Simulation summary

According to PET-OMAD-S (machine-learned potential), ordered Sb0.75As0.25Bi3 [No. 160] (remark: doubtful: it includes the strain energy of another functional's geometry) has an energy of formation of 0.0 eV per atom. According to DFT (r2SCAN), NbNi8 [No. 139] (remark: doubtful: it includes the strain energy of another functional's geometry) has an energy of formation of -0.1 eV per atom. At the r2SCAN+D3(BJ) level, Sc4ZrAg5 [No. 123] shows an energy of formation of -0.2 eV per atom. According to DFT (r2SCAN), LiCuGa2Se2S2 [No. 5] has an energy of formation of -0.9 eV per atom. According to DFT (LDA), WS3 [P-421m] (remark: doubtful: it includes the strain energy of another functional's geometry) has an energy of formation of -0.2 eV per atom. At the SevenNet-0 (machine-learned potential) level, LaNi3PtAl6 [No. 38] shows an energy of formation of -0.7 eV per atom. At the PET-MAD-S 1.6 (machine-learned potential) level, Ag2ZnIn2S5 [No. 8] shows an energy of formation of -0.7 eV per atom. According to DFT (r2SCAN), Sc2IrCo [No. 141] (remark: doubtful: it includes the strain energy of another functional's geometry) has an energy of formation of -0.7 eV per atom. According to DFT (r2SCAN), anti-CdI2-type dititanium monoxide has an energy of formation of -2.0 eV per atom. At the MACE-MPA-0 (machine-learned potential) level, Ta8Ru3Zn [No. 123] shows an energy of formation of -0.2 eV per atom. According to SCAN, La5As3 [No. 193] (remark: doubtful: it includes the strain energy of another functional's geometry) has an energy of formation of -1.2 eV per atom. At the MS1 level, Sn3S3Se2Te [No. 156] (remark: doubtful: it includes the strain energy of another functional's geometry) shows an energy of formation of -0.3 eV per atom. According to DFT (r2SCAN), Sr2PbSnO [No. 123] has an energy of formation of -1.3 eV per atom. According to DFT (LDA), AlGa3TeSeS2 [P1] (P1 order with 0% unlike pairs) (remark: doubtful: it includes the strain energy of another functional's geometry) has an energy of formation of -0.6 eV per atom. In the lab, Mg4Nb2O9 (P-3c1) shows a formation enthalpy of -4424 kJ/mol (powder, DSC heat of reaction of MgO with Nb2O5). At the MACE-MPA-0 (machine-learned potential) level, Mg4Nb2O9 [No. 143] shows an energy of formation of -2.8 eV per atom. At the hybrid DFT (HSE06) level, CaInI3 [No. 160] shows an energy of formation of -1.3 eV per atom. According to MACE-MPA-0 (machine-learned potential), PdZn2 [No. 12] has an energy of formation of -0.4 eV per atom. At the LAK level, ordered In0.2Al0.8N [No. 44] shows an energy of formation of -1.3 eV per atom. At the DFT (r2SCAN) level, CdScAlSe2Te2 [No. 5] shows an energy of formation of -1.0 eV per atom. According to PET-OMat-S (machine-learned potential), CrCo2 [Cmcm] has an energy of formation of 0.0 eV per atom. At the SevenNet-l3i5 (machine-learned potential) level, CrFe5Ni [No. 160] shows an energy of formation of 0.0 eV per atom. According to SOGGA, Y3IrCuNiAl3 [No. 189] has an energy of formation of -0.6 eV per atom. At the DFT-PBEsol level, Ga2AlPSe3 [No. 8] shows an energy of formation of -0.6 eV per atom. At the MACE-MPA-0 (machine-learned potential) level, Co3PtCu4 [P2/m] shows an energy of formation of 0.1 eV per atom.